First-principles data

rhombohedral NaLiTaNbO$_6$ (R3) (+1.5% (0001) biaxial strain) was studied in HSE06@PBE, where its calculated minimum direct band gap equals 5.006 eV.
Within SCAN, BaSrHf2O6 (R3m, no. 160) is found to have a calculated minimum direct band gap of 4.220 eV.
Within PBE0, monoclinic ordered GeS$_{0.5}$Te$_{0.5}$ (Cm) (+1% (001) biaxial strain) is found to have a calculated minimum direct band gap of 1.664 eV.
monoclinic Ga$_4$B$_3$P$_7$ (Cm) was studied in DFT-HSE06, where its calculated minimum direct band gap equals 1.465 eV.
Within HSE06@PBE, monoclinic SnGeSi$_2$O$_8$ (C2) is found to have a calculated minimum direct band gap of 5.282 eV.
Within DFT-HSE06, ScInAl2N4 (P3m1) (-3% biaxial strain in the (10-10) plane, other dimensions held) is found to have a calculated minimum direct band gap of 2.869 eV.
kotoite (Mg$_3$B$_2$O$_6$) was studied in RPBE, where its calculated minimum direct band gap equals 5.952 eV.
Within HSEsol, rhombohedral CaCNP (R3m) is found to have a calculated minimum direct band gap of 2.598 eV.
Within HSEsol, rutile SnO$_2$ (-1.2% (110) biaxial strain) is found to have a calculated minimum direct band gap of 2.929 eV. Measurements on unstrained SnO2 (P42/mnm) find a band gap of 3.6 eV (bulk).
Within HSE06@PBE, GeSi5N8 (I-4) (+1.6% biaxial strain in the (001) plane, other dimensions held) is found to have a calculated minimum direct band gap of 4.920 eV.
Within DFT-r2SCAN, trigonal MgZn$_2$O$_3$ (P3m1) (P3m1-type order, 17% pairs of dissimilar atoms) is found to have a calculated minimum direct band gap of 1.644 eV. Measurements on MgZn2O3 (alloy, P63mc) find a band gap of 3.99 eV (film, optical transmission).
Within MS2, cubic CsCl (Pm-3m) (-4.5% (110) biaxial strain) is found to have a calculated minimum direct band gap of 5.692 eV. When unstrained CsCl (Pm-3m) is measured, the band gap is 8.1 eV.
Within HSE06@PBE, a two-dimensional (2D) nanosheet of ordered PbS$_{0.5}$Se$_{0.5}$ (uniaxial ΔL/L$_0$ = +2% along the in-plane direction orthogonal to a shortest lattice vector) is found to have a calculated minimum direct band gap of 1.947 eV.
rhombohedral AlIn$_2$GaO$_6$ (R3) was studied in DFT (LDA), where its calculated minimum direct band gap equals 2.497 eV.
Within DFT-PBEsol, orthorhombic AlTaO$_4$ (Cmc2$_1$) (+6.75% [001]/[010] shear strain) is found to have a calculated minimum direct band gap of 3.318 eV.
Within DFT-PBEsol, trigonal ordered Al$_{0.5}$Ga$_{0.5}$N (P3m1) is found to have a calculated minimum direct band gap of 2.639 eV.
orthorhombic InGaPAs (Pmm2) was studied in HSE03, where its calculated minimum direct band gap equals 0.984 eV.
hexagonal Ga$_2$AlB$_3$N$_6$ (P-6) was studied in rev-vdW-DF2, where its calculated minimum direct band gap equals 2.591 eV.
TiSiO4 (P2) was studied in DFT-HSE06, where its calculated minimum direct band gap equals 5.724 eV.
LaYTa2O8 (C2) was studied in DFT-PBEsol, where its calculated minimum direct band gap equals 4.128 eV.
GeSiO4 (P21/c) was studied in DFT-PBE, where its calculated minimum direct band gap equals 2.648 eV.
Within GW (G0W0@PBE), orthorhombic HfSnO$_4$ (Cmmm) is found to have a calculated minimum direct band gap of 4.051 eV.
Within GW (G0W0@PBE), Al3PAs2 (I-4m2) is found to have a calculated minimum direct band gap of 2.503 eV.
monoclinic InSc$_2$BN$_4$ (Cm) (+1.5% (010) biaxial strain) was studied in GW (G0W0@PBE), where its calculated minimum direct band gap equals 1.331 eV.
trigonal CuI (P-3m1) was studied in GW (G0W0@PBE), where its calculated minimum direct band gap equals 2.627 eV. In experiments on CuI (F-43m), the band gap is 3.1 eV (approximate value).
Within DFT (LDA), monoclinic InAu$_7$O$_4$ (C2/m) (+1% (100) biaxial strain) is found to have a calculated minimum direct band gap of 0.566 eV.
Within RPBE, NaCl-type BaSe is found to have a calculated minimum direct band gap of 2.257 eV. When it is measured, the smallest direct gap is 3.66 eV (NaCl structure, 2 K, at X).
monoclinic LaAlNb$_2$O$_8$ (C2) was studied in DFT-PBEsol, where its calculated minimum direct band gap equals 2.511 eV.
Within HSE06+D3(BJ)-ATM, trigonal Ca$_3$SiS (P3m1) is found to have a calculated minimum direct band gap of 1.446 eV.
Within PBE0, monoclinic La$_2$ScInO$_6$ (P2$_1$/c) (+1.12% [010]/[001] shear strain) is found to have a calculated minimum direct band gap of 5.753 eV.
Within PBE0, half-Heusler TiCoSb (under uniaxial strain of -2.4% in the [110] direction) is found to have a calculated minimum direct band gap of 3.139 eV.
Within B3PW91, orthorhombic ordered Sc$_{0.5}$In$_{0.5}$N (Pmn2$_1$) (under uniaxial strain of +2.4% in the [001] direction) is found to have a calculated minimum direct band gap of 2.821 eV.